Computed values

Formula & Symmetry & System & Theory & Remark & Result & measured \\
\hline
lead zirconate titanate 50/50 & P4mm & - & DFT-PBEsol & - & calculated VBM–CBM gap 2.35 eV & - \\
Mo$_4$Ta & R-3m & - & DFT-PBE & - & atomic volume 16.8 Å^3/atom & - \\
AgCa$_2$O$_6$I & Fm-3m & - & DFT-r2SCAN & doubtful: it includes the strain energy of another functional's geometry & formation energy from the elements -1.49 eV per atom & - \\
hcp scandium & - & - & DFT-r2SCAN & - & atomic volume 24.9 Å^3/atom & volume = 25.00 Å³/atom (diffraction) \\
PdLuGe & P6$_3$mc & - & PET-MAD-S 1.6 (machine-learned potential) & - & elastic constant C$_{44}$ 50.30 GPa; polycrystalline Poisson's ratio ν (Hill average) 0.316; isotropic aggregate V$_P$ 3.963 km s⁻¹; polycrystalline transverse sound velocity 2.056 km s⁻¹; θ$_D$ from elastic constants 258.7 K & - \\
AlGaYN$_3$ & P3m1 & in the YScAlN$_3$ lattice & DFT-r2SCAN & - & calculated VBM–CBM gap 1.49 eV & - \\
WTiS$_2$Se$_2$ & P-6m2 & - & DFT-r2SCAN & - & density of states N(E) averaged over approximately E$_F$ ± 0.2 eV 0.312 states/eV per atom & - \\
NaCoCl3 & Cmcm & - & MACE-MPA-0 (machine-learned potential) & without LO-TO splitting & ω$_{max}$(Γ) 228 cm⁻¹ & - \\
InBi$_2$SbTe$_6$ & - & freestanding sheet & DFT-r2SCAN & - & calculated E$_g$^dir 1.024 eV & - \\
tungsten(VI) sulfide & P4/nmm & - & DFT-PBEsol & without LO-TO splitting & ω$_{max}$(Γ) 537 cm⁻¹ & - \\
ZnSn$_2$CuO$_4$ & P4mm & - & rVV10 & - & formation energy from the elements -1.15 eV per atom & - \\
HfZrSr$_2$O$_6$ & I4/m & - & MACE-MPA-0 (machine-learned potential) & - & atomic volume 14.2 Å^3/atom & - \\
zinc-blende CdS & F-43m & at 4 GPa & DFT (LDA) & - & atomic volume 22.9 Å^3/atom & CdS (F-43m) at ambient pressure: volume = 24.81 Å³/atom (diffraction) \\
AlB2-type scandium diboride & P6/mmm & uniaxial strain ε = -1.5% along [1-100] & DFT-r2SCAN & - & lowest zone-center optical phonon frequency (negative if imaginary) 417.9 cm⁻¹ & - \\
ordered WS$_{1.5}$Se$_{0.5}$ & P3m1 & (0001)-plane biaxial strain: +2.4%, cell clamped out of plane & PBE+D3(BJ) & - & elastic strain energy 17.55 meV/atom; average in-plane normal stress (+ tensile, − compressive) 6.306 GPa & - \\
ordered Ga$_{0.25}$Al$_{0.75}$As & Cc & - & DFT (LDA) & doubtful: it includes the strain energy of another functional's geometry & total energy with respect to the Cm configuration with 42% unlike-atom pairs 0.011 meV/atom & - \\